Simulation summary

Y2SiS (P4/mmm)
functional: PBEsol
cell volume per atom: 22.2 Å³ per atom

ordered Ta$_{0.5}$Nb$_{1.5}$Au (Amm2), lattice fixed to that of TaMo$_{3}$Au$_{2}$
functional: HISS
DOS near E$_{F}$ (about ±0.2 eV): 0.382 states/eV per atom

Al$_{2}$ScN$_{3}$ (I$\bar{4}$m2), under 5 GPa
functional: PBEsol
cell volume per atom: 11.4 Å³ per atom

Cu2ZnSnS4 (I-4), +2% uniaxial strain along [001]
functional: r2SCAN+SOC
theoretical energy gap: 0.46 eV

MgMn2O3 (Immm)
functional: HSE06
remark: not the ground state
formation energy from the elements: -2.15 eV/atom

Mg3AgCu2 (P-3m1)
functional: PBEsol
cell volume per atom: 16.0 Å³ per atom

InCd$_{2}$Co$_{6}$Sc$_{3}$ (C2/m)
functional: PET-OMat-S (machine-learned potential)
formation energy from the elements: -0.08 eV/atom

NiCo$_{2}$Ge$_{2}$ (R3m)
functional: HSE06
softest optical mode frequency at q = 0 (negative if unstable): 118.2 cm^-1

InNb$_{3}$ (Pm$\bar{3}$n)
functional: MS0
cell volume per atom: 18.5 Å³ per atom
measured: volume 18.64 Å³/atom (diffraction)

CuCaCsSe$_{2}$ (Cmme)
functional: HSE06
theoretical direct band gap: 3.260 eV

Ba$_{2}$Zn$_{2}$SiPb (Amm2)
functional: SG4
cell volume per atom: 28.9 Å³ per atom

AgLi$_{4}$Cl$_{5}$ (R3m)
functional: r²SCAN
remark: without LO-TO splitting
highest optical phonon frequency at Γ: 428 cm^-1

AgPtY (Cmcm)
functional: PBEsol
ρ(300 K): 14.6 μΩ-cm

SrCa2Te3 (Immm)
functional: MACE-MPA-0 (machine-learned potential)
cell volume per atom: 34.5 Å³ per atom

NbTaSn$_{2}$O$_{7}$ (Cm), +3% uniaxial deformation along [001], cell otherwise fixed
functional: DD-RSH-CAM
theoretical direct band gap: 3.423 eV

AlGa$_{3}$PAs$_{3}$ (R3m), (11$\bar{2}$0) in-plane biaxial strain of +2.4%
functional: r2SCAN+rVV10
theoretical direct band gap: 1.058 eV

Rb$_{2}$IBrF$_{2}$ (Cmcm)
functional: HISS
average electron effective mass: 0.93 m0

WC-type MoN (P-6m2), +2.4% shear strain between [11-20] and [0001]
functional: PBEsol
DOS near E$_{F}$ (about ±0.2 eV): 0.537 states/eV per atom
average band velocity magnitude at E$_{F}$: 6.259 10⁵ m/s
energy relative to the unstrained structure: 2.070 meV/atom
shear stress: 2.970 GPa

SnGeSi (P3m1), +2% biaxial strain in the (0001) plane
functional: HSE06
cell volume per atom: 26.5 Å³ per atom

YAl$_{2}$ (I4/mmm)
functional: PBEsol
DOS near E$_{F}$ (about ±0.2 eV): 0.690 states/eV per atom
average band velocity magnitude at E$_{F}$: 5.284 10⁵ m/s
intraband plasma frequency ω$_{p}$ (isotropic average): 6.071 eV
Drude plasma frequency for light polarized in the basal plane: 6.913 eV
product of resistivity and electron mean free path, averaged over directions: 10.34 10⁻¹⁶ Ω m²
resistivity–mean free path product in the basal plane: 8.489 10⁻¹⁶ Ω m²

Pt2AgZn (P4/mmm)
functional: rMS-RPBEl
formation energy from the elements: -0.27 eV/atom

Ga$_{2}$Ag$_{2}$SSe$_{3}$ (C2), (001) in-plane biaxial strain of -0.8%
functional: HSE06
theoretical energy gap: 1.61 eV

PSF3 (Pmn21), at 0.5 GPa
functional: optPBE-vdW
cell volume per atom: 17.9 Å³ per atom

InBr$_{3}$ (C2/m)
functional: HSE06+D3
theoretical energy gap: 3.85 eV